Simulation summary

## orthorhombic SiSe2
MACE-MPA-0+D3(BJ) (machine-learned potential) results
volume per atom: 28.5 Å3/atom
measured: volume = 28.28 Å³/atom (diffraction)

## Sc8SiC5 (I-4)
PET-OMat-S (machine-learned potential) results
incompressibility: 97 GPa

## rubidium gold fluoride (RbAuF4) (No. 71)
BEEF-vdW results
volume per atom: 19.4 Å3/atom
measured: RbAuF4 (I4/mcm): volume = 18.86 Å³/atom (diffraction)

## ordered BeZn1.5Cd0.5Se1.5S0.5Te (No. 1)
hybrid DFT (HSE06) results
conduction-band effective mass: 0.17 m₀

## lanthanum gold zinc silicide (LaAuZn2Si) (No. 44)
DFT-PBEsol results
incompressibility: 102 GPa

## hafnium silicide (HfSi) (No. 63)
DFT (LDA) results
ΔH_f: -0.90 eV per atom
measured: HfSi (Pnma): formation enthalpy = -34 kcal/mol, or -0.737 eV/atom (298 K, listed as formation energy)

## ordered Ta0.75Nb0.25Ru (No. 44)
DFT (r2SCAN) results
volume per atom: 15.7 Å3/atom

## scandium molybdenum tin nitride (Sc3MoSn2N2) (No. 156)
MACE-MPA-0 (machine-learned potential) results
VRH shear modulus G: 64.97 GPa
E_VRH: 163.1 GPa
elastic stiffness coefficient c11: 196.0 GPa
elastic stiffness coefficient c12: 74.75 GPa
elastic stiffness coefficient c13: 63.52 GPa
elastic stiffness coefficient c33: 202.2 GPa

## ordered Hf0.75Zr0.25GeSb (No. 107), at 3 GPa
HISS results
density of states N(E) averaged over approximately E_F ± 0.4 eV: 0.254 states/eV per atom

## hcp Fe
vdW-DF3-opt1 results
density of states N(E) averaged over approximately E_F ± 0.2 eV: 1.174 states/eV per atom
Fermi velocity averaged over the Fermi surface: 3.722 10⁵ m/s

## NbPtAg4 intermetallic (No. 216)
DFT (r2SCAN) results
remark: without LO-TO splitting
top zone-centre optical mode: 328 cm-1

## LaPtIn3 intermetallic (No. 107), -1% biaxial strain in the (001) plane
DFT (r2SCAN) results
lattice constant a: 4.480 angstrom
lattice constant c: 12.30 angstrom
crystal density: 9.122 g cm⁻³
mean nearest-neighbor separation: 2.825 angstrom
shortest bond length from In to its first coordination sphere: 2.616 angstrom
largest In–ligand distance in the first coordination shell: 3.168 angstrom

## Sn3Si7 (I-4m2), on the lattice of Ge3Si7
DFT (LDA) results
density of states N(E) averaged over approximately E_F ± 0.2 eV: 0.152 states/eV per atom

## Hf2PtH2 (I4/mmm)
OFR2 results
density of states N(E) averaged over approximately E_F ± 0.2 eV: 0.629 states/eV per atom

## CdPb2S2Se (No. 8), +1% biaxial strain in the (001) plane
hybrid DFT (HSE06) results
theoretical E_g (direct): 1.630 eV

## AlGeTe2 (No. 166), on the lattice of InGeTe2
DFT-PBEsol results
density of states N(E) averaged over approximately E_F ± 0.2 eV: 0.405 states/eV per atom
Fermi velocity averaged over the Fermi surface: 7.293 10⁵ m/s

## ordered ZnYCuAs1.5P0.5 (No. 8)
r2SCAN+D3(BJ) results
volume per atom: 18.7 Å3/atom

## zinc hafnium oxide (Zn6HfO8) (No. 225)
SevenNet-l3i5 (machine-learned potential) results
minimum optical phonon frequency ω_min at the Γ point (imaginary modes negative): 17.90 cm-1

## Pt10PbGe (P-1)
DFT-PBEsol results
ΔH_f: -0.07 eV per atom

## tin zinc oxide (SnZnO2) (No. 141)
DFT (r2SCAN) results
ΔH_f: -1.06 eV per atom

## H2Hg2O3 (No. 164), on the lattice of H2Cd2O3
DFT (r2SCAN) results
density of states N(E) averaged over approximately E_F ± 0.2 eV: 0.187 states/eV per atom

## ReSi (P213)
hybrid DFT (HSE06) results
theoretical bandgap energy: 0.00 eV
measured: band gap = 0 eV (FeSi type, a metal, no gap)

## nickel lead fluoride (NiPbF6) (No. 148)
DFT-PBEsol results
maximum local spin moment: 1.637 μ_B

## CdPb4S2Se3 (Imm2)
PET-MAD-S 1.6 (machine-learned potential) results
minimum optical phonon frequency ω_min at the Γ point (imaginary modes negative): -60.67 cm-1